compound	space group	case	functional	remark	result	experiment
T2-MgAl₂C₂	-	+1.2% biaxial strain in the (0001) plane	GGA-PBE	-	electron effective mass 0.37 m_e	-
HfZrO₄ (hafnium zirconate)	#59	-	PBE0@PBE	-	theoretical band gap 7.0 eV	-
Al₂InN₃	#164	-	HSE06@PBE	-	theoretical band gap 3.6 eV	-
Pd₂HgAg	#12	-2% biaxial strain in the (010) plane	GGA-PBE	-	density of states at the Fermi level 0.468 states/eV per atom; energy relative to the unstrained cell 6.768 meV/atom; mean in-plane stress, positive in tension -2.803 GPa	-
Co	Fm-3m	-	LAK	-	bulk modulus 184 GPa	bulk modulus = 182 GPa (300 K)
Pb2Sn2S3Se	R3m	-	r²SCAN	doubtful: the gap is so narrow that the bands may be inverted	hole mass (harmonic mean over directions) 0.099 m_e	-
olivine dimagnesium silicate	-	-	GGA-PBE	-	electron effective mass 0.40 m_e	-
Li₅Ag₃CrO₆	#185	-	PBE+U	-	lattice constant a 5.647 Å; lattice constant c 12.87 Å	-
FeCl2	C2/m	+3% biaxial strain in the (001) plane	rSCAN	not the ground state; doubtful: the cells may be in different spin or electronic states, so their differences needn't come from the stated change	density of states within about 0.4 eV of the Fermi level 0.785 states/eV per atom; largest spin moment on one atom 3.600 μB	unstrained FeCl2 (hexagonal, R-3m): ordered moment = 4.4 μB (for Fe, neutron diffraction)
Mg2Br3I	P3m1	at 2 GPa	GW (G0W0 from LDA)	-	theoretical smallest direct gap 4.735 eV	-
WAsI	#187	-	r²SCAN	-	density of states at the Fermi level 1.046 states/eV per atom	-
NaTlSb₂Se₄	#12	-	PET-OMAD-S (machine-learned potential)	-	lowest optical phonon at the zone centre (negative if imaginary) 46.78 cm⁻¹	-
InGaS₃	#148	+1.5% uniaxial strain along [0001], other dimensions held	r2SCAN+D3(BJ)	-	energy relative to the unstrained cell 2.031 meV/atom; uniaxial stress, positive in tension 2.162 GPa	-
cubic perovskite lead metastannate	#221	at 4 GPa	vdW-DF	-	volume 14 Å³/atom	PbSnO3 (Fd-3m) at ambient pressure: volume = 15.39 Å³/atom (diffraction)
B1 strontium sulphide	-	-	GGA-PBEsol	-	formation energy -2.2 eV/atom	formation enthalpy = -472.4 kJ/mol, or -2.448 eV/atom (298 K)
In₂GaP₂Sb	#156	-	LDA	-	elastic constant C44 29.31 GPa; Poisson's ratio (Hill average) 0.278; Vickers hardness (empirical estimate) 5.109 GPa; longitudinal speed of sound in a polycrystal 4.612 km/s; transverse speed of sound in a polycrystal 2.556 km/s; elastic Debye temperature 286.8 K	-
LaBiSc₂O₆	#123	-	SevenNet-0 (machine-learned potential)	-	lowest optical phonon at the zone centre (negative if imaginary) -204.1 cm⁻¹	-
MnNiAgGa	#99	-	GGA-PBE	-	formation energy 0.0 eV/atom	-
Ni2Ge	P63/mmc	-	GGA-PBE	-	volume 12 Å³/atom	-
Au3Pd3In2Sn	P3m1	-	GGA-PBE	-	volume 19 Å³/atom	-
Hf3Zr3N4O6	Cm	+1% uniaxial strain along [010]	PET-MAD-S 1.6 (machine-learned potential)	-	volume 14 Å³/atom	-
Ga₂AlPAs₂	#6	-	r2SCAN+rVV10	doubtful	electron effective mass 0.20 m_e	-
BaFe₂SnO₆	#146	-	PBE+U	-	largest spin moment on one atom 4.062 μB	-
Li₄TeO₅	#2	-	GGA-PBE	-	theoretical smallest direct gap 2.917 eV	-